crystal & space group & system & method & remark & result & experiment \\
\hline
Ga$_{2}$STe$_{2}$ & Imm2 & - & HSE06 & - & formation enthalpy -0.52 eV atom⁻¹ & - \\
MgHg$_{5}$SeTe$_{5}$ & P3m1 & -2.25% [1-100] uniaxial strain & LAK & - & volume per atom 35.8 A^3/atom & - \\
Co$_{4}$ZnAl$_{3}$ & P4/mmm & - & PBEsol & - & formation enthalpy -0.48 eV atom⁻¹ & - \\
IrNi3Pt6Al2 & P3m1 & - & r2SCAN+rVV10 & - & average DOS within approximately ±0.4 eV of the Fermi level 1.079 states/eV per atom & - \\
Pu4As3P & Pm-3m & +0.5% biaxial strain in the (001) plane & r2SCAN & - & volume per atom 25.5 A^3/atom & - \\
Ag$_{2}$HgSiS$_{3}$Te & Cm & - & PET-OMAD-S (machine-learned potential) & - & polycrystalline shear modulus in the Voigt-Reuss-Hill approximation 16.37 GPa; Young's modulus (Voigt–Reuss–Hill average) 44.31 GPa; Poisson's ratio (Voigt–Reuss–Hill average) 0.353; v$_{L}$ (polycrystal) 3.487 km/s; transverse acoustic velocity v$_{T}$ in polycrystalline form 1.661 km/s; Debye temperature (elastic) 194.6 K & - \\
Sc5Ir6Al & Immm & - & r2SCAN+SOC & - & average DOS within approximately ±0.4 eV of the Fermi level 0.204 states/eV per atom & - \\
CaMg$_{2}$Hf$_{9}$N$_{3}$ & P-3m1 & - & PBEsol & - & volume per atom 17.8 A^3/atom & - \\
Co$_{5}$Ir & P4/mmm & -0.5% (001) biaxial strain & OFR2 & - & magnetic moment per atom 1.36 μB per atom & - \\
rocksalt TaN & - & - & PET-OMAD-S (machine-learned potential) & - & volume per atom 10.5 A^3/atom & TaN (P6/mmm): volume = 11.28 Å³/atom (diffraction) \\
Na$_{2}$FeSnSe$_{4}$ & I-4 & - & PBEsol & not the ground state & calculated energy gap 0.00 eV & - \\
Ag$_{4}$HF$_{3}$ & Pm-3m & - & PBEsol & - & effective mass of electrons 0.39 m_e & - \\
ZrTiO$_{4}$ & P-42$_{1}$m & +2% [001] uniaxial strain & HSE06 & - & calculated energy gap 3.88 eV & unstrained ZrTiO4 (alloy, Pbcn): band gap = 3.65 eV (diffuse reflectance at room temperature) \\
Cu$_{3}$AuSn$_{6}$ & R-3m & - & PBEsol & - & formation enthalpy -0.06 eV atom⁻¹ & - \\
MnNi$_{5}$Ga$_{4}$ & P4/mmm & - & optB86b-vdW & doubtful: it includes the strain energy of another functional's geometry & formation enthalpy -0.31 eV atom⁻¹ & - \\
Ru$_{2}$RhCo$_{4}$Ni & P4/mmm & - & LDA (VWN) & - & magnetic moment per atom 0.00 μB per atom & - \\
SrO2 & C2/c & +2.25% shear strain between [010] and [001] & LDA & - & calculated energy gap 2.88 eV & - \\
In3Ga4P4As3 & R3m & -3% biaxial strain in the (0001) plane & r2SCAN & - & volume per atom 22.6 A^3/atom & - \\
PtCuNi & P3m1 & - & N12 & - & average DOS within approximately ±0.2 eV of the Fermi level 1.155 states/eV per atom; spin polarization near the Fermi level -34.40 %; maximum site-projected spin moment 0.560 μB & - \\
TiFe$_{2}$CoNi & P4mm & at the lattice parameters of MnFe$_{2}$CoNi & HSE06 & - & magnetic moment per atom 1.78 μB per atom & - \\
CdSn$_{2}$S$_{3}$ & Cmmm & - & HSE06 & - & calculated energy gap 0.00 eV & - \\
VIr$_{3}$Ga$_{2}$ & P4/mmm & at p = 5 GPa & r2SCAN & - & bulk modulus B$_{0}$ 285 GPa & - \\
Hf$_{2}$ZrW$_{3}$N$_{6}$ & P-62m & - & HSE06 & doubtful: it includes the strain energy of another functional's geometry & formation enthalpy -0.96 eV atom⁻¹ & - \\
Nb4CuTe8 & F-43m & on the lattice of V4CuTe8 & r2SCAN & - & bulk modulus B$_{0}$ 77 GPa & - \\
VPdAu & Pmmm & +2% uniaxial strain along [001] & r2SCAN & - & average DOS within approximately ±0.2 eV of the Fermi level 0.716 states/eV per atom; total energy per atom referenced to zero strain 3.390 meV/atom; longitudinal stress in uniaxial tension (+) or compression (−) 3.512 GPa & - \\
Sb & Im-3m & at 2 GPa & vdW-DF & - & volume per atom 29.0 A^3/atom & Sb (R-3m) at ambient pressure: volume = 30.14 Å³/atom (diffraction) \\
BiSeI & P2$_{1}$/m & +1% (100) biaxial strain & mBEEF & - & effective mass of electrons 0.28 m_e & - \\
ZrCrAs & Pnma & at the lattice parameters of ZrCrP & r2SCAN & - & magnetic moment per atom 0.00 μB per atom & - \\
Cd$_{4}$Pd$_{6}$SnPb & C2/m & - & r2SCAN & - & average DOS within approximately ±0.4 eV of the Fermi level 0.366 states/eV per atom & - \\
TiAu$_{2}$Zn & P4/mmm & - & SevenNet-l3i5 (machine-learned potential) & - & polycrystalline shear modulus in the Voigt-Reuss-Hill approximation 6.61 GPa; Young's modulus (Voigt–Reuss–Hill average) 19.41 GPa; c$_{11}$ 116.1 GPa; c$_{12}$ 110.0 GPa; c$_{13}$ 92.23 GPa; c$_{33}$ 108.8 GPa & - \\
C12H8AuN5O3 & C2 & +1.5% biaxial strain in the (001) plane & PET-OMat-S+D3(BJ) (machine-learned potential) & - & total energy per atom referenced to zero strain 0.470 meV/atom; mean in-plane normal stress in the tension-positive convention 0.413 GPa & - \\
Cs$_{3}$ClBr$_{2}$ & P-3m1 & - & r2SCAN-L & - & formation enthalpy -2.08 eV atom⁻¹ & - \\